Simulation summary

wurtzite HgS (space group P63mc); PET-OMat-S (machine-learned potential); elastic tensor component C<sub>44</sub> 14.01 GPa; Poisson's ratio (Voigt–Reuss–Hill average) 0.356; isotropic aggregate V<sub>P</sub> 3.163 km/s; transverse sound velocity v<sub>t</sub> of the polycrystalline aggregate 1.496 km/s; Debye temperature Θ<sub>D</sub> from the average sound velocity 167.0 K; vs measured: HgS (cinnabar, P3121): longitudinal speed of sound 2.4 km/s, transverse speed of sound 1.27 km/s; HgS (phase not stated): Debye temperature 152 K (calorimetric, extrapolated to 0 K)
PdPtS<sub>2</sub>Se<sub>2</sub>, two-dimensional (2D) nanosheet, ε = +1.5% along the shortest lattice translation, zero transverse strain; PW91 (remark: doubtful); electron affinity (EA) 4.60 eV
MnP-type PtGe (space group Pnma), -2% uniaxial strain along [010]; DFT-PBEsol; calculated E<sub>g</sub> 0.00 eV; vs measured: unstrained PtGe (Pnma): band gap 0 eV (a metal, no gap)
FeGaMg<sub>4</sub>O<sub>7</sub> (space group P6<sub>3</sub>/mmc); PBE+U; atomic volume 11.7 Å3/atom
4H-CSi, +3% biaxial (0001) strain at constant perpendicular cell length; DFT-PBE; orientationally averaged effective hole mass (harmonic average) 0.521 m₀; strain energy 32.22 meV atom⁻¹; ⟨σ<sub>∥</sub>⟩ (tension positive) 15.42 GPa; vs measured: unstrained CSi (4H, P63mc): hole mass 1 m_e (300 K)
AlGaO<sub>3</sub> (space group Cm), biaxial ε<sub>∥</sub> = -2.25%, (100) plane; PBE0@PBE; calculated E<sub>g</sub> 5.89 eV; vs measured: AlGaO3 (alloy, R-3c): band gap 6.45 eV (film, XPS energy-loss onset)
HfNb<sub>2</sub>O<sub>9</sub>Pb<sub>3</sub> (space group Cmmm), biaxial ε<sub>∥</sub> = -3%, (001) plane; WC; mean density of states in a window of roughly ±0.4 eV centred on E<sub>F</sub> 0.299 states/eV per atom; strain energy 33.35 meV atom⁻¹; ⟨σ<sub>∥</sub>⟩ (tension positive) -14.14 GPa
Ga<sub>2</sub>NP (space group P3m1), biaxial ε<sub>∥</sub> = +1.5%, (0001) plane; DFT-PBEsol; out-of-plane strain normal to (0001) -0.791 %
Sn3HfF10 (space group Pmmm), at 12 GPa; DFT-PBE; effective mass of electrons 0.41 m₀
orthorhombic tridymite (O<sub>2</sub>Si) (space group C222<sub>1</sub>); PET-OMAD-S (machine-learned potential) (remark: without LO-TO splitting); top zone-centre optical mode 1231 1/cm; vs measured: O2Si (P42/mnm): highest zone-centre phonon 966.2 cm⁻¹ (Raman)
Ge<sub>3</sub>Se<sub>4</sub>Sn (space group Pm); HSE06@PBE; calculated E<sub>g</sub> 1.07 eV
HfZrN2 (space group P-6m2), +1.6% uniaxial strain along [1-100]; DFT-PBEsol; mean density of states in a window of roughly ±0.2 eV centred on E<sub>F</sub> 0.254 states/eV per atom; strain energy 4.102 meV atom⁻¹; uniaxial stress σ (positive in tension) 7.244 GPa
Ga<sub>5</sub>N<sub>6</sub>Y (space group P2/m); PET-OMAD-S (machine-learned potential); G<sub>H</sub> 99.71 GPa; Hill Young's modulus E<sub>H</sub> 254.9 GPa
AlInN<sub>2</sub> (space group P3m1), P3m1-type order, 50% pairs of dissimilar atoms; DFT-PBE; total energy with respect to the P3m1 configuration with 25% unlike-atom pairs -0.910 meV atom⁻¹
TiSiC2 (space group P-6m2); r²SCAN+rVV10; calculated E<sub>g</sub> 0.00 eV
Ba3SrNb2O9 (space group P-3m1), -1.5% biaxial strain in the (0001) plane; DFT (LDA) (remark: doubtful); orientationally averaged effective hole mass (harmonic average) 1.633 m₀
Hf<sub>2</sub>N<sub>4</sub>NbTi (space group R3m); PET-OMAD-S (machine-learned potential); atomic volume 10.6 Å3/atom
GeSi<sub>2</sub> (space group I-4m2), uniaxial strain ∥ [001]: -1%; GFN1-xTB (tight binding); effective mass of electrons 0.38 m₀
MoSe<sub>7</sub>TeW<sub>3</sub> (space group P3m1); rev-vdW-DF2; atomic volume 21.2 Å3/atom
SeTeZn<sub>2</sub> (space group P-4m2); PET-OMAD-S (machine-learned potential); bulk modulus K 55 GPa
MnTe (space group P6<sub>3</sub>/mmc), +3% biaxial (11-20) strain at constant perpendicular cell length; DFT-PBEsol; net spin moment 0.00 Bohr magnetons per atom
Al<sub>3</sub>Co (space group Pm-3m); DFT-PBEsol (remark: without LO-TO splitting); top zone-centre optical mode 407 1/cm
Ga2In3YN6 (space group Amm2); PET-OMAD-S (machine-learned potential); wavenumber of the lowest-lying optical phonon at the Brillouin zone centre (negative if imaginary) -215.2 1/cm
BrCuI<sub>3</sub>Sc (space group Cm); PBE+D3(BJ); heat of formation -1.20 eV atom⁻¹
NbP (space group I41md), +0.5% biaxial strain in the (001) plane; PET-OMat-S (machine-learned potential); wavenumber of the lowest-lying optical phonon at the Brillouin zone centre (negative if imaginary) 176.8 1/cm
CrO<sub>3</sub> (space group Ama2), uniaxial strain ∥ [100]: +2%; optB88-vdW (remark: doubtful); effective mass of electrons 5.09 m₀
GaIn<sub>2</sub>P<sub>3</sub> (space group Imm2); HSEsol; calculated E<sub>g</sub> 1.67 eV
CoRu<sub>2</sub> (space group P-3m1); DFT-r2SCAN; net spin moment 0.56 Bohr magnetons per atom
Cu<sub>7</sub>In<sub>3</sub> (space group C2), uniaxial strain ∥ [010]: +1%; DFT-PBE; lattice parameter along the a axis 9.319 Å; lattice parameter b 4.847 Å; lattice parameter c 7.299 Å; calculated density 8.690 g/cm^3; average nearest-neighbour interatomic distance 2.650 Å; minimum first-shell distance around In 2.674 Å
Bi<sub>4</sub>GeSe<sub>8</sub>Sn, two-dimensional (2D) nanosheet, biaxially strained in plane by -1.2%; DFT-HSE06; calculated E<sub>g</sub> 0.39 eV
HfVNb2N4 (space group Pmm2); MACE-MPA-0 (machine-learned potential); G<sub>H</sub> 133.6 GPa; Hill Young's modulus E<sub>H</sub> 340.8 GPa; Poisson's ratio (Voigt–Reuss–Hill average) 0.275; isotropic aggregate V<sub>P</sub> 6.802 km/s; transverse sound velocity v<sub>t</sub> of the polycrystalline aggregate 3.788 km/s; Debye temperature Θ<sub>D</sub> from the average sound velocity 573.5 K
rock salt CsH (space group Fm-3m); DFT-PBEsol; atomic volume 30.7 Å3/atom; vs measured: volume 32.40 Å³/atom (diffraction)